Calculated properties

Ga2AlN3 (P3m1), neutral Ga vacancy (site 2 of 4), 48 atoms/cell; DFT-PBEsol; calculated max. energy gap near EF 0.953 eV; calculated highest occupied to lowest unoccupied eigenvalue gap 0.056 eV [lab value: Ga2AlN3 (alloy, P63mc): band gap 4.09 eV (film, photoluminescence peak)]
MgCo2S4 (Fd-3m); r2SCAN0; calculated max. energy gap near EF 2.827 eV; calculated highest occupied to lowest unoccupied eigenvalue gap 2.827 eV
InGa3AlBP6 (P1), As substituting for P (site 5 of 6), 1 in 24; HSE06@PBE; calculated max. energy gap near EF 1.871 eV; calculated highest occupied to lowest unoccupied eigenvalue gap 1.871 eV
Cu2InGaO4 (P-3m1); DFT (LDA); calculated max. energy gap near EF 0.348 eV; calculated highest occupied to lowest unoccupied eigenvalue gap 0.348 eV
GeSi13 (P1), substitutional B impurity at the Si site (site 2 of 13), 1 of 26 replaced; DFT-r2SCAN; calculated max. energy gap near EF 0.594 eV; calculated highest occupied to lowest unoccupied eigenvalue gap 0.000 eV
K4I3Cl (Pm-3m), Te substituting for Cl, 1 in 4; PBE+D3; calculated max. energy gap near EF 2.784 eV; calculated highest occupied to lowest unoccupied eigenvalue gap 0.000 eV
Hf3S5Se, sheet; SCAN; calculated max. energy gap near EF 1.524 eV; calculated highest occupied to lowest unoccupied eigenvalue gap 1.524 eV
HgZnGa4S8 (P1); SCAN; calculated max. energy gap near EF 1.997 eV; calculated highest occupied to lowest unoccupied eigenvalue gap 1.997 eV
LiCu3Al4O8 (C2); PW91; calculated max. energy gap near EF 1.335 eV; calculated highest occupied to lowest unoccupied eigenvalue gap 1.335 eV
Zn2SSe (P-4m2), neutral Zn vacancy, 32 atoms/cell; DFT-PBEsol (remark: doubtful: the moment doesn't fit the electron count, so bands are partly filled on this k-mesh); calculated max. energy gap near EF 1.562 eV; calculated highest occupied to lowest unoccupied eigenvalue gap 0.000 eV
Sc3Al2N5 (C2/m), substitutional C impurity at the N site (next to 4 Al and 2 Sc), 1 of 15 replaced; DFT-PBE (remark: doubtful: the moment doesn't fit the electron count, so bands are partly filled on this k-mesh); calculated max. energy gap near EF 0.357 eV; calculated highest occupied to lowest unoccupied eigenvalue gap 0.000 eV
MoSTe (Cm), neutral S vacancy (site 3 of 3), 27 atoms/cell; PBE0@PBE; calculated max. energy gap near EF 1.494 eV; calculated highest occupied to lowest unoccupied eigenvalue gap 1.494 eV
W4S4Se3Te (Pm); DFT-HSE06; calculated max. energy gap near EF 1.453 eV; calculated highest occupied to lowest unoccupied eigenvalue gap 1.453 eV
MgZnO2 (R-3m), substitutional Ga impurity at the Zn site, 1 of 7 replaced; DFT-PBE; calculated max. energy gap near EF 2.410 eV; calculated highest occupied to lowest unoccupied eigenvalue gap 0.000 eV [lab value: MgZnO2 (alloy, P63mc): band gap 4.5 eV (film)]
MnSe (R-3m); DFT-PBEsol; calculated max. energy gap near EF 0.312 eV; calculated highest occupied to lowest unoccupied eigenvalue gap 0.312 eV [lab value: MnSe (NaCl type, Fm-3m): band gap 2.5 eV]
Zn3SSe2 (P3m1), neutral S-on-Se antisite (site 1 of 2), 24 atoms/cell; HSE06@PBE; calculated max. energy gap near EF 2.542 eV; calculated highest occupied to lowest unoccupied eigenvalue gap 2.542 eV
InAlN2 (Cm); PBE0@PBE; calculated max. energy gap near EF 2.963 eV; calculated highest occupied to lowest unoccupied eigenvalue gap 2.963 eV [lab value: Al0.5In0.5N (alloy, wurtzite, P63mc): optical gap 2.56 eV (film, sputtered on sapphire, degenerate n-type 10^20-10^21 cm-3, Burstein-Moss shifted)]
SnSi5C6 (P3m1), substitutional P impurity at the C site (site 1 of 6), 1 of 18 replaced; WC; calculated max. energy gap near EF 0.427 eV; calculated highest occupied to lowest unoccupied eigenvalue gap 0.000 eV
GeSi9 (I-4), neutral Si-on-Ge antisite, 40-atom cell; PBE0@PBE; calculated max. energy gap near EF 1.724 eV; calculated highest occupied to lowest unoccupied eigenvalue gap 1.724 eV
In3GaAs4 (R3m), substitutional P impurity at the As site (site 4 of 4), 1 of 16 replaced; B3LYP; calculated max. energy gap near EF 0.574 eV; calculated highest occupied to lowest unoccupied eigenvalue gap 0.574 eV [lab value: undoped In3GaAs4 (alloy, F-43m): band gap 0.57 eV (13 K, photoluminescence)]
Mg5ZnO6 (C2/m); DFT (LDA); calculated max. energy gap near EF 3.488 eV; calculated highest occupied to lowest unoccupied eigenvalue gap 3.488 eV
Ge3N4 (I-43d), neutral Ge vacancy, 28 atoms/cell; DFT-r2SCAN; calculated max. energy gap near EF 0.754 eV; calculated highest occupied to lowest unoccupied eigenvalue gap 0.653 eV
TaNbO5 (Pm), substitutional F impurity at the O site (next to 2 Ta), 1 of 20 replaced; r2SCAN+D3(BJ)-ATM; calculated max. energy gap near EF 2.365 eV; calculated highest occupied to lowest unoccupied eigenvalue gap 0.000 eV
GeSi3C4 (P3m1), B substituting for C (site 1 of 4), 1 in 16; DFT (LDA); calculated max. energy gap near EF 1.559 eV; calculated highest occupied to lowest unoccupied eigenvalue gap 0.000 eV
LaYO3 (P3m1), substitutional Ti impurity at the Y site, biaxial ε∥ = -1.2% on (0001), 16.7% Ti; AM05; calculated max. energy gap near EF 2.977 eV; calculated highest occupied to lowest unoccupied eigenvalue gap 0.127 eV
LiCu3O2 (R-3m); DFT-HSE06; calculated max. energy gap near EF 2.636 eV; calculated highest occupied to lowest unoccupied eigenvalue gap 2.636 eV
SnMoS4 (P-6m2), Bi substituting for Sn, under -2% of biaxial strain in the (0001) plane, 1 in 4; PBE0; calculated max. energy gap near EF 0.470 eV; calculated highest occupied to lowest unoccupied eigenvalue gap 0.000 eV
SnGeSe4 (I-4), substitutional In impurity at the Sn site, 1 of 5 replaced; MS2; calculated max. energy gap near EF 1.672 eV; calculated highest occupied to lowest unoccupied eigenvalue gap 0.000 eV
ScCu2InO4 (P-3m1); HSEsol; calculated max. energy gap near EF 2.198 eV; calculated highest occupied to lowest unoccupied eigenvalue gap 2.198 eV
AgAlSe2 (I212121), substitutional Cd impurity at the Ag site, -1.5% biaxial strain in the (100) plane, 1/8 doping; DFT-r2SCAN; calculated max. energy gap near EF 1.609 eV; calculated highest occupied to lowest unoccupied eigenvalue gap 0.000 eV [lab value: undoped AgAlSe2 (chalcopyrite, I-42d): band gap 2.55 eV]
MgB2TiO6 (R-3), Zr substituting for Ti, 1 in 4; PBE+U; calculated max. energy gap near EF 3.146 eV; calculated highest occupied to lowest unoccupied eigenvalue gap 3.146 eV
CdZn5Te6 (P1), substitutional I impurity at the Te site (site 2 of 6), 1 of 12 replaced; PBE+D3; calculated max. energy gap near EF 0.892 eV; calculated highest occupied to lowest unoccupied eigenvalue gap 0.000 eV